* Ba8Pt7HfTe8O48 (P312), (0001) face: r²SCAN surface energy 0.87 J/m²
* FeNi (I4_1/amd): r²SCAN volume 11.3 Å³ per atom; vs measured: FeNi (P4/mmm): volume = 11.49 Å³/atom (diffraction)